Calculated properties

Ta5Re2Os8Al5 [I4/m] (pH: 7) was studied in a Pourbaix diagram (r2SCAN, with tabulated energies of ions and oxides), where its energy above the Pourbaix hull at pH = 7 and E = 1.23 V equals 6.06 eV/atom, its dissolved plus gaseous atom fraction on an O- and H-free basis (pH = 7, E = 1.23 V) equals 50 % and its V(O-containing solid products)/V(parent) at pH 7, E = 1.23 V equals 1.0.
Within a Pourbaix diagram (r2SCAN, with tabulated energies of ions and oxides), Na₂Cd₂OTe₂ [I4/mmm] (pH: 7) is found to have an energy above the Pourbaix hull at pH = 7 and E = 1.23 V of 2.03 eV/atom, a dissolved plus gaseous atom fraction on an O- and H-free basis (pH = 7, E = 1.23 V) of 56 % and a V(O-containing solid products)/V(parent) at pH 7, E = 1.23 V of 0.5.
Within a Pourbaix diagram (r2SCAN, with tabulated energies of ions and oxides), Ge₂O(BO₃)₂ [Cm] (pH: 7) is found to have an energy above the Pourbaix hull at pH = 7 and E = 1.23 V of 0.17 eV/atom, a dissolved plus gaseous atom fraction on an O- and H-free basis (pH = 7, E = 1.23 V) of 100 % and a V(O-containing solid products)/V(parent) at pH 7, E = 1.23 V of 0.0.
Ag26W7O34 [P2] (pH: 7) was studied in a Pourbaix diagram (r2SCAN, with tabulated energies of ions and oxides), where its energy above the Pourbaix hull at pH = 7 and E = 1.23 V equals 0.15 eV/atom, its dissolved plus gaseous atom fraction on an O- and H-free basis (pH = 7, E = 1.23 V) equals 100 % and its V(O-containing solid products)/V(parent) at pH 7, E = 1.23 V equals 0.0.
V₃Tc₂O₁₀ (vanadium technetium oxide) [P4₂/mnm] (pH: 7) was studied in a Pourbaix diagram (r2SCAN+U, with tabulated energies of ions and oxides), where its energy above the Pourbaix hull at pH = 7 and E = 1.23 V equals 0.43 eV/atom, its dissolved plus gaseous atom fraction on an O- and H-free basis (pH = 7, E = 1.23 V) equals 100 % and its V(O-containing solid products)/V(parent) at pH 7, E = 1.23 V equals 0.0.
AlPO₄ (aluminium phosphate) [P4̄n2] (pH: 7) was studied in a Pourbaix diagram (r2SCAN+rVV10, with tabulated energies of ions and oxides), where its energy above the Pourbaix hull at pH = 7 and E = 1.23 V equals 0.12 eV/atom, its dissolved plus gaseous atom fraction on an O- and H-free basis (pH = 7, E = 1.23 V) equals 0.00 % and its V(O-containing solid products)/V(parent) at pH 7, E = 1.23 V equals 1.0.
Within a Pourbaix diagram (r2SCAN, with tabulated energies of ions and oxides), ordered AuGa₁.₅Al₀.₅ [P4/nmm] (pH: 7) is found to have an energy above the Pourbaix hull at pH = 7 and E = 1.23 V of 3.68 eV/atom, a dissolved plus gaseous atom fraction on an O- and H-free basis (pH = 7, E = 1.23 V) of 0.00 % and a V(O-containing solid products)/V(parent) at pH 7, E = 1.23 V of 1.1.